- In2CuNi2 [P3m1, #156]: DFT-LDA density of states within about 0.2 eV of the Fermi level 0.547 states/eV per atom
- IrCo3Ge4 [C2/m, #12]: MVS density of states within about 0.2 eV of the Fermi level 0.514 states/eV per atom
- IrSc2Mg [P4/mmm, #123]: r2SCAN meta-GGA density of states within about 0.2 eV of the Fermi level 0.534 states/eV per atom, mean Fermi velocity 4.349 10⁵ m/s
- AgTiF6 [Fm-3m, #225], with the lattice vectors of HfAgF6: r²SCAN-L density of states within about 0.2 eV of the Fermi level 0.728 states/eV per atom
- IrRe3 [Pm-3m, #221]: r2SCAN meta-GGA density of states within about 0.2 eV of the Fermi level 0.710 states/eV per atom, mean Fermi velocity 5.767 10⁵ m/s
- TeO2Br2 [P4/mmm, #123]: PBEsol+D3 density of states within about 0.2 eV of the Fermi level 0.613 states/eV per atom
- Zn4CuAg [C2/m, #12], ε_biax = -4.5% in the (100) plane: r²SCAN-L density of states within about 0.2 eV of the Fermi level 0.207 states/eV per atom
- Ta8Ge [I4/mmm, #139]: r²SCAN+SOC density of states within about 0.2 eV of the Fermi level 0.835 states/eV per atom
- body-centered cubic vanadium: TM density of states within about 0.2 eV of the Fermi level 1.787 states/eV per atom, mean Fermi velocity 3.905 10⁵ m/s
- Mo2Si [P-31m]: DFT-LDA density of states within about 0.2 eV of the Fermi level 0.465 states/eV per atom
- PbFe5 [P-3m1, #164], with the lattice vectors of Fe5Ge: r2SCAN meta-GGA density of states within about 0.2 eV of the Fermi level 0.480 states/eV per atom, spin polarisation near the Fermi level -32.92 %, largest spin moment on one atom 2.631 μB
- Co2ZrEr [Fm-3m, #225]: GGA-PBEsol density of states within about 0.2 eV of the Fermi level 1.935 states/eV per atom, mean Fermi velocity 1.338 10⁵ m/s, spin polarisation near the Fermi level -65.65 %, shear modulus (Hill average) 47.76 GPa, Young's modulus (Hill average) 126.6 GPa, largest spin moment on one atom 2.604 μB
- RuCoZr2Si2 [C2/m, #12]: DFT-LDA density of states within about 0.2 eV of the Fermi level 0.575 states/eV per atom
- Pt3Co [Pm-3m, #221], [001] axis strained uniaxially by -0.5%: GGA-PBEsol density of states within about 0.2 eV of the Fermi level 1.367 states/eV per atom, mean Fermi velocity 3.370 10⁵ m/s, spin polarisation near the Fermi level -39.83 %, largest spin moment on one atom 1.901 μB, magnetocrystalline anisotropy (positive for an easy axis) -0.029 meV/atom, magnetocrystalline anisotropy per volume (positive for an easy axis) -0.333 MJ/m³; vs experiment: Pt3Co (phase not stated): magnetic anisotropy constant 0.38 MJ/m³ (uniaxial perpendicular Ku, polycrystalline MBE film grown on silica at 300 C); unstrained Pt3Co (Pm-3m): ordered moment 1.64 μB (for Co, polarized neutron diffraction)
- PtFe7 [I4/mmm, #139]: r2SCAN meta-GGA density of states within about 0.2 eV of the Fermi level 0.391 states/eV per atom, spin polarisation near the Fermi level -35.11 %, shear modulus (Hill average) 79.13 GPa, Young's modulus (Hill average) 209.0 GPa, elastic constant C11 311.4 GPa, elastic constant C12 107.2 GPa
- Ca2IrZnC [P4/mmm], at 20 GPa: GGA-PBEsol density of states within about 0.2 eV of the Fermi level 0.433 states/eV per atom
- CoFe [R-3m]: DFT-LDA density of states within about 0.2 eV of the Fermi level 1.888 states/eV per atom, mean Fermi velocity 2.445 10⁵ m/s, spin polarisation near the Fermi level 16.28 %, largest spin moment on one atom 1.734 μB; vs experiment: CoFe (CuZn type, Pm-3m): ordered moment 3 μB (for Fe, ordered state)
- ZrAl3-type InPd3 [I4/mmm, #139], ε_biax = -1% in the (001) plane: GGA-PBEsol (remark: doubtful: the average over energy may be far from the value at the Fermi level itself, and can even change the other way) density of states within about 0.2 eV of the Fermi level 0.478 states/eV per atom
- Y3IrAl3SnGe [P-6]: r²SCAN+SOC density of states within about 0.2 eV of the Fermi level 0.254 states/eV per atom
- InZn2Sb2 [I4/mmm, #139], ε_biax = +1.2% in the (110) plane: r²SCAN+SOC density of states within about 0.2 eV of the Fermi level 0.307 states/eV per atom, energy relative to the unstrained cell 0.365 meV/atom, mean in-plane stress, positive in tension 0.270 GPa
- CuPdSc2 [P4/mmm, #123]: WC density of states within about 0.2 eV of the Fermi level 0.706 states/eV per atom, mean Fermi velocity 4.900 10⁵ m/s
- Al2CuPt2MnTi2 [P-4m2, #115]: GGA-PBEsol density of states within about 0.2 eV of the Fermi level 0.505 states/eV per atom, shear modulus (Hill average) 69.35 GPa, Young's modulus (Hill average) 185.9 GPa, elastic constant C11 317.2 GPa, elastic constant C12 93.80 GPa, elastic constant C13 173.3 GPa
- VTi8 [I4/mmm, #139]: GGA-PBEsol density of states within about 0.2 eV of the Fermi level 2.049 states/eV per atom
- MnPdPtFe [I-4m2, #119]: DFT-LDA density of states within about 0.2 eV of the Fermi level 0.849 states/eV per atom, mean Fermi velocity 2.665 10⁵ m/s, spin polarisation near the Fermi level 43.41 %, largest spin moment on one atom 3.236 μB
- InWOBr4 [C2/m, #12], ε_biax = -3% in the (100) plane: optB88-vdW density of states within about 0.2 eV of the Fermi level 0.790 states/eV per atom
- Zn4RhIrSr2 [Amm2, #38], applied [001]–[100] shear of +3.38%: r2SCAN meta-GGA density of states within about 0.2 eV of the Fermi level 0.479 states/eV per atom, energy relative to the unstrained cell 1.187 meV/atom, shear stress 0.530 GPa
- YTiPt6 [P4/mmm], +2.25% shear strain between [110] and [001]: r²SCAN+SOC density of states within about 0.2 eV of the Fermi level 0.494 states/eV per atom, energy relative to the unstrained cell 2.729 meV/atom, shear stress 2.428 GPa
- ZrSc4N5 [I4/m, #87], ε_biax = +0.5% in the (100) plane: r2SCAN meta-GGA density of states within about 0.2 eV of the Fermi level 0.144 states/eV per atom, energy relative to the unstrained cell 0.904 meV/atom, mean in-plane stress, positive in tension 2.493 GPa
- tungsten diarsenide (WAs2) [C2/m, #12], ε_biax = +2.4% in the (001) plane: OFR2 density of states within about 0.2 eV of the Fermi level 0.468 states/eV per atom
- Pd6ScSb [P4/mmm, #123], ε_biax = -1.2% in the (100) plane: r2SCAN meta-GGA density of states within about 0.2 eV of the Fermi level 0.324 states/eV per atom, energy relative to the unstrained cell 4.043 meV/atom, mean in-plane stress, positive in tension -3.366 GPa
- La2TiN2Te2 [I4/mmm], on the lattice of La2TiN2Se2: r2SCAN meta-GGA density of states within about 0.2 eV of the Fermi level 0.041 states/eV per atom
- GaIn3BAs5 [R3m, #160]: r2SCAN meta-GGA density of states within about 0.2 eV of the Fermi level 0.038 states/eV per atom